Calculated properties

formula & symmetry & system & method & remark & result & expt. \\
\hline
TaCu$_{2}$Al & P4/mmm, tetragonal & - & LDA & - & density of states N(E) averaged over approximately E$_{F}$ ± 0.2 eV 0.687 states/eV per atom; average electron speed at the Fermi level 3.561 10⁵ m/s & - \\
PbCdSn$_{2}$Sb$_{4}$ & I$\bar{4}$, tetragonal & +1.6% biaxial strain in (001), no Poisson relaxation & PBEsol & - & density of states N(E) averaged over approximately E$_{F}$ ± 0.2 eV 0.422 states/eV per atom; strain energy E$_{s}$ 4.621 meV/atom; average in-plane stress (σ$_{xx}$ + σ$_{yy}$)/2 (tensile > 0) 1.209 GPa & - \\
ordered YZn$_{2}$Al$_{0.5}$Ga$_{1.5}$ & C222, orthorhombic & - & MS1 & - & density of states N(E) averaged over approximately E$_{F}$ ± 0.2 eV 0.218 states/eV per atom & - \\
Li$_{2}$AuCuTe$_{2}$ & P$\bar{6}$m2, hexagonal & - & PBEsol & - & density of states N(E) averaged over approximately E$_{F}$ ± 0.2 eV 0.027 states/eV per atom; G$_{VRH}$ 7.85 GPa; VRH-averaged elastic modulus E 22.22 GPa; C11 109.7 GPa; C12 95.03 GPa; C13 17.60 GPa & - \\
WCo$_{2}$GeSi$_{2}$ & P4mm, tetragonal & - & LDA & - & density of states N(E) averaged over approximately E$_{F}$ ± 0.2 eV 0.620 states/eV per atom & - \\
CrPbS$_{2}$ & R$\bar{3}$m, rhombohedral & - & AM05 & - & density of states N(E) averaged over approximately E$_{F}$ ± 0.2 eV 0.554 states/eV per atom; average electron speed at the Fermi level 3.623 10⁵ m/s; spin polarization near E$_{F}$ 80.51 %; maximum atom-resolved spin moment 2.756 μ_B & - \\
TiNb2Rh3 & P4/mmm & - & r2SCAN+rVV10 & - & density of states N(E) averaged over approximately E$_{F}$ ± 0.2 eV 0.688 states/eV per atom & - \\
ordered TaVW$_{0.5}$Mo$_{0.5}$ & P4mm, tetragonal & in the unit cell of Ta$_{2}$V$_{2}$WCr & r2SCAN & - & density of states N(E) averaged over approximately E$_{F}$ ± 0.2 eV 0.984 states/eV per atom & - \\
AgSi & P2$_{1}$/m, monoclinic & - & PBEsol & - & density of states N(E) averaged over approximately E$_{F}$ ± 0.2 eV 0.276 states/eV per atom; average electron speed at the Fermi level 8.558 10⁵ m/s; direction-averaged Drude plasma frequency 6.059 eV; ρ$_{0λ}$ averaged over transport directions 12.98 10⁻¹⁶ Ω m² & - \\
Zr$_{3}$Pb & Cmcm, orthorhombic & - & PBEsol & - & density of states N(E) averaged over approximately E$_{F}$ ± 0.2 eV 0.783 states/eV per atom; G$_{VRH}$ 34.75 GPa; VRH-averaged elastic modulus E 93.94 GPa; ν (Hill average) 0.352; polycrystalline longitudinal sound velocity 4.096 km/s; transverse sound velocity v$_{t}$ of the polycrystalline aggregate 1.960 km/s & - \\
LaPt$_{4}$Al$_{3}$ & R$\bar{3}$m, rhombohedral & +1.5% isotropic strain within the (11$\bar{2}$0) plane & rev-vdW-DF2 & - & density of states N(E) averaged over approximately E$_{F}$ ± 0.2 eV 0.276 states/eV per atom & - \\
MoNb2S6 & R-3 & - & HSE06 & - & density of states N(E) averaged over approximately E$_{F}$ ± 0.2 eV 0.457 states/eV per atom & - \\
MoW$_{2}$AlN$_{4}$ & P3m1, trigonal & - & mBEEF & - & density of states N(E) averaged over approximately E$_{F}$ ± 0.2 eV 0.542 states/eV per atom & - \\
FeSi (iron monosilicide) & Pm$\bar{3}$m, cubic & +1% isotropic strain within the (001) plane & HSE06 & - & density of states N(E) averaged over approximately E$_{F}$ ± 0.2 eV 0.046 states/eV per atom; strain energy E$_{s}$ 4.033 meV/atom; average in-plane stress (σ$_{xx}$ + σ$_{yy}$)/2 (tensile > 0) 6.364 GPa & - \\
ordered AuGaS$_{1.5}$Se$_{0.5}$ & P3m1, trigonal & at 3 gigapascals & rVV10 & - & density of states N(E) averaged over approximately E$_{F}$ ± 0.2 eV 0.362 states/eV per atom & - \\
Zr$_{2}$CoNi & P2$_{1}$/m, monoclinic & - & r2SCAN & - & density of states N(E) averaged over approximately E$_{F}$ ± 0.2 eV 0.818 states/eV per atom & - \\
Pt$_{2}$CuZn & Pmm2, orthorhombic & - & WC & - & density of states N(E) averaged over approximately E$_{F}$ ± 0.2 eV 0.414 states/eV per atom; average electron speed at the Fermi level 6.403 10⁵ m/s & - \\
Zr$_{4}$PdAu & I422, tetragonal & - & HSE06 & - & density of states N(E) averaged over approximately E$_{F}$ ± 0.2 eV 0.705 states/eV per atom; C11 178.0 GPa; C12 124.6 GPa; C13 92.56 GPa; C33 206.5 GPa; C44 34.65 GPa & - \\
ordered W$_{0.5}$Mo$_{0.5}$ & Cmmm, orthorhombic & - & HSE06 & - & density of states N(E) averaged over approximately E$_{F}$ ± 0.2 eV 0.390 states/eV per atom; average electron speed at the Fermi level 9.227 10⁵ m/s & - \\
IrAl$_{3}$ & Cmcm, orthorhombic & - & r2SCAN+SOC & - & density of states N(E) averaged over approximately E$_{F}$ ± 0.2 eV 0.206 states/eV per atom & - \\
Hg$_{2}$Be$_{3}$S$_{2}$Te$_{3}$ & Imm2, orthorhombic & - & BEEF-vdW & - & density of states N(E) averaged over approximately E$_{F}$ ± 0.2 eV 0.058 states/eV per atom & - \\
MgYAu$_{2}$ & P6$_{3}$/mmc, hexagonal & - & HSE06 & - & density of states N(E) averaged over approximately E$_{F}$ ± 0.2 eV 0.503 states/eV per atom & - \\
ZrIrZnIn & F$\bar{4}$3m, cubic & +2% uniaxial strain parallel to [110] & PBEsol & - & density of states N(E) averaged over approximately E$_{F}$ ± 0.2 eV 0.208 states/eV per atom; average electron speed at the Fermi level 2.541 10⁵ m/s; strain energy E$_{s}$ 0.790 meV/atom; σ$_{uniaxial}$ (tensile > 0) 1.050 GPa & - \\
IrRhAgGa & F$\bar{4}$3m, cubic & in the unit cell of IrRhZnGa & r2SCAN & - & density of states N(E) averaged over approximately E$_{F}$ ± 0.2 eV 0.842 states/eV per atom; average electron speed at the Fermi level 4.196 10⁵ m/s & - \\
LaCo & R$\bar{3}$m, rhombohedral & - & SCAN & doubtful: the average over energy may be far from the value at the Fermi level itself, and can even change the other way & density of states N(E) averaged over approximately E$_{F}$ ± 0.2 eV 1.411 states/eV per atom & - \\
ε1-copper germanide & Pmmn, orthorhombic & +1.5% biaxial strain in (001), no Poisson relaxation & r2SCAN & - & density of states N(E) averaged over approximately E$_{F}$ ± 0.2 eV 0.264 states/eV per atom; strain energy E$_{s}$ 5.146 meV/atom; average in-plane stress (σ$_{xx}$ + σ$_{yy}$)/2 (tensile > 0) 4.326 GPa & - \\
BP & Fm-3m & - & GFN1-xTB (tight binding) & - & density of states N(E) averaged over approximately E$_{F}$ ± 0.2 eV 0.383 states/eV per atom; average electron speed at the Fermi level 11.15 10⁵ m/s; energy relative to zinc blende 957.6 meV/atom & - \\
WNbMoAl & P4mm, tetragonal & - & optB88-vdW & - & density of states N(E) averaged over approximately E$_{F}$ ± 0.2 eV 0.898 states/eV per atom & - \\
Y$_{2}$Zr$_{3}$Zn$_{2}$ & R3m, rhombohedral & - & r2SCAN+SOC & doubtful: the average over energy may be far from the value at the Fermi level itself, and can even change the other way & density of states N(E) averaged over approximately E$_{F}$ ± 0.2 eV 0.493 states/eV per atom & - \\
MnRh$_{2}$Al$_{3}$ & P4/mmm, tetragonal & +3% isotropic strain within the (110) plane & HSE06 & - & density of states N(E) averaged over approximately E$_{F}$ ± 0.2 eV 0.291 states/eV per atom & - \\
TiPdAu & I4mm, tetragonal & -1% isotropic strain within the (110) plane & HSE06 & - & density of states N(E) averaged over approximately E$_{F}$ ± 0.2 eV 0.332 states/eV per atom; average electron speed at the Fermi level 5.305 10⁵ m/s; strain energy E$_{s}$ 3.721 meV/atom; average in-plane stress (σ$_{xx}$ + σ$_{yy}$)/2 (tensile > 0) -3.897 GPa & - \\
L21 Co$_{2}$FeSi & - & -3.6% uniaxial strain parallel to [001] & LDA & - & density of states N(E) averaged over approximately E$_{F}$ ± 0.2 eV 1.346 states/eV per atom; average electron speed at the Fermi level 2.003 10⁵ m/s; spin polarization near E$_{F}$ -66.18 %; maximum atom-resolved spin moment 2.439 μ_B; strain energy E$_{s}$ 2.800 meV/atom; σ$_{uniaxial}$ (tensile > 0) -3.025 GPa & unstrained Co2FeSi (L2_1 full Heusler, Fm-3m): ordered moment 2.6 μB (for Fe, 300 K, XMCD at L2) \\